GGA-PBE gives PtSe₄Sn [C2/m, no. 12] an electronic density of states near the Fermi level (within about 0.2 eV) of 0.130 states/eV per atom.
GGA-PBEsol predicts that ordered Ba₀.₅Sr₀.₅TiO₃ [P4/mmm, no. 123] has a cell volume per atom of 12 A^3/atom.
GGA-PBEsol predicts that the (100) surface plane of GeN₂OSi [P2₁, no. 4] (19.2 Å thick) has a ⟨dNN⟩ of 1.700 Å, a slab thickness between the outermost nuclei of 17.77 Å and a shortest interatomic distance of 1.618 Å.
PET-MAD-S 1.6 (machine-learned potential) gives Sn substituting for Al (site 3 of 3) in TiTaAl6 [Cmmm] (under +1.5% of biaxial strain in the (001) plane ({110} on the underlying tetragonal axes), 1 in 24) a substitution energy E_sub of 1.1 eV.
GGA-PBE gives Ge3Si3N8 [Cc] a lattice parameter a of 8.079 Å, a lattice constant b of 13.98 Å, a length of lattice vector c of 5.846 Å and a conventional-cell β of 90.67 deg.
PET-OMAD-S (machine-learned potential) gives the (100) surface plane of RuB2-type B₂Os (5.8 Å thick) a surface formation energy of 2.7 J/m^2.
GGA-PBEsol predicts that NbRu₂Ti [P4/mmm, no. 123] has an electronic density of states near the Fermi level (within about 0.2 eV) of 0.753 states/eV per atom and an average vF of 3.533 10⁵ m/s.
LDA predicts that the (100) surface plane of α-CdO₄S [Pmn2₁, no. 31] (9.8 Å thick) has a VBM depth below vacuum of 7.9 eV.
r²SCAN+rVV10 gives MoNbS₄ [P6̄m2, no. 187] an electronic density of states near the Fermi level (within about 0.4 eV) of 0.349 states/eV per atom.
In experiments on In0.5Ga1.5O3 (alloy, monoclinic beta-Ga2O3 type (dominant), C2/m), the band gap is 4.55 eV (film). HSE06@PBE predicts that InGa3O6 [Pc] has a computed band gap of 3.1 eV.
MACE-MPA-0 (machine-learned potential) predicts that the (010) surface plane of ordered Hf₀.₅Ti₀.₅Si [Pmc2₁, no. 26] (10.2 Å thick) has a surface formation energy of 2.2 J/m^2.
LDA predicts that a 2D form of BiBr₄O₄Sb₃ (remark: doubtful) has a conduction band minimum below the vacuum level of 5.2 eV.
r²SCAN gives Sn substituting for As (next to 4 Ga) in AlGa4As5 [I-4] (1 in 15) a lattice parameter a of 9.038 Å, a length of lattice vector c of 5.676 Å, an average bond length at the dopant site (4 nearest neighbors) of 2.576 Å and a change in cell volume per atom of 1.791 %.
r²SCAN gives the (001) surface plane of rock salt PbSe [Fm3̄m, no. 225] (15.5 Å thick) a VBM depth below vacuum of 4.6 eV.
LDA predicts that a neutral Al-on-Ir antisite in IrRh2Al3 [Cmmm] (24-atom cell) has an electronic density of states near the Fermi level (within about 0.4 eV) of 0.329 states/eV per atom.
GGA-PBEsol gives the (110) surface plane of NiW [P4/mmm, no. 123] (3.7 Å thick) a surface formation energy of 2.9 J/m^2.
GGA-PBE gives the (010) surface of HfPtSi2 [Pmc21] (20.4 Å film) (remark: doubtful: it includes the strain energy of another functional's geometry) a surface formation energy of 2.4 J/m^2.
GGA-PBEsol gives the (100) surface of Mg2SnSiN4 [I-4] (11.8 Å film) a VBM depth below vacuum of 5.3 eV.
GGA-PBEsol gives the (112̄0) surface plane of ordered AlP₀.₅Sb₀.₅ [P3m1, no. 156] (6.1 Å thick) a computed lowest direct bandgap of 0.781 eV.
GGA-PBE predicts that the (112̄0) surface plane of ordered Ta₀.₅Nb₀.₅P [P6̄m2, no. 187] (8.2 Å thick) (remark: doubtful) has an electronic density of states near the Fermi level (within about 0.2 eV) of 0.457 states/eV per atom.
GGA-PBE gives a Rh_Ga⁰ center in AsGa₂Rh₅ [Pbam, no. 55] (32-site supercell) an electronic density of states near the Fermi level (within about 0.4 eV) of 0.725 states/eV per atom.
HSEsol predicts that a P_C center (site 5 of 5) in C₅Hf₂Si₃ [P3m1, no. 156] (1 in every 15 substituted) (remark: doubtful) has a net spin magnetization integrated over the cell of 0.111 Bohr magnetons and a maximum local spin moment of 0.026 Bohr magnetons.
GGA-PBE gives the (010) surface of TiNbB2 [Amm2] (4.9 Å film) an electronic density of states near the Fermi level (within about 0.2 eV) of 0.995 states/eV per atom.
r²SCAN predicts that CoGeNiSi [P2₁, no. 4] (remark: doubtful: it includes the strain energy of another functional's geometry) has a ΔHf of -0.2 eV atom⁻¹.
GGA-PBE gives ordered Mg₀.₂₅Zn₀.₇₅SiN₂ [P1, no. 1] a cell volume per atom of 11 A^3/atom.
MACE-MPA-0 (machine-learned potential) gives a Ga_Se⁰ center (site 1 of 2) in ordered In₀.₂₅Ga₀.₇₅Se₀.₅S₀.₅ [P3m1, no. 156] (pure-element reservoirs, 32-atom supercell) (remark: doubtful: it includes the strain energy of another functional's geometry) an E_f of 2.5 eV.
GGA-PBEsol predicts that the (11-20) surface of LaLuCO [R3m] (3.6 Å film) has a VBM depth below vacuum of 2.5 eV.
GGA-PBE gives an As_Te center (next to 3 Bi and 3 Sn) in a sheet of BiSbSnTe₄ (1 in every 16 substituted) (remark: doubtful: the moment doesn't fit the electron count, so bands are partly filled on this k-mesh) a net spin magnetization integrated over the cell of 0.804 Bohr magnetons and a maximum local spin moment of 0.077 Bohr magnetons.
GGA-PBE gives a neutral Ni-on-Si antisite in PtNiSi [I-4m2] (24-atom cell, from the pure elements) an E_f of 2.3 eV.
SCAN predicts that the (112̄0) surface plane of ordered Hg₀.₅Zn₀.₅Se₀.₅Te₀.₅ [P3m1, no. 156] (8.6 Å thick) has a computed band gap of 1.3 eV.
LDA gives AgK [P4/mmm, no. 123] (remark: doubtful: the cell and its end members may not have kept one structure) a ΔE_mix vs. Fm3̄m K and Fm3̄m Ag of 274.1 meV per atom.
r²SCAN predicts that CoNi2PdSi8 [Pmm2] has an average distance from Pd to its 8 nearest neighbors of 2.450 Å.